First-principles data

[PET-OMat-S+D3(BJ) (machine-learned potential)] Ge2SnSiO8 (Pm, monoclinic), (001)-plane biaxial strain: -0.5%: volume = 9.8 Å³/atom
[PBE+D3] AgAl5 (P2/m, monoclinic) (remark: doubtful: the k-mesh, or the interpolation on it, may be too coarse): density of states within about 0.2 eV of the Fermi level = 0.367 states/eV per atom
[r2SCAN] NaSn2As2 (R-3m, rhombohedral), (0001)-plane biaxial strain: +0.75%: density of states within about 0.2 eV of the Fermi level = 0.304 states/eV per atom, energy relative to the unstrained cell = 1.062 meV/atom, mean in-plane stress, positive in tension = 0.864 GPa
[MACE-MPA-0 (machine-learned potential)] Na2TaNbO6 (P4/mmm): shear modulus (Hill average) = 99.61 GPa, Young's modulus (Hill average) = 252.8 GPa, energy relative to the P4mm structure = 4.51 meV/atom
[CHGNet 0.3.0 (machine-learned potential)] Pb4Mg4S7Se (Cm, monoclinic), (100)-plane biaxial strain: +1% (remark: doubtful: it relaxed to a cell whose proportions differ from the given one's by over 8%): energy relative to the unstrained cell = 0.264 meV/atom, mean in-plane stress, positive in tension = 0.172 GPa
[PBE] orthorhombic tridymite (silica) (C2221, orthorhombic), +0.5% uniaxial deformation along [100]: lattice constant a = 5.058 Å, lattice constant b = 8.904 Å, lattice constant c = 8.391 Å, density = 2.112 g/cm³, mean distance to the nearest neighbour = 1.621 Å, shortest distance from Si to its first shell of neighbours = 1.616 Å; vs measured: SiO2 (C2221): a = 5.034, b = 8.755, c = 8.212 Å (diffraction, on the paper's own axes); unstrained SiO2 (α-tridymite, C2221): density = 2.26 g/cm³
[PBEsol] ordered Ge0.4Si0.6C (P3m1, trigonal), (0001)-plane biaxial strain: +1.5%: volume = 11.3 Å³/atom
[PBEsol] NaMgNdHg (F-43m, cubic) (remark: not the ground state): volume = 26.1 Å³/atom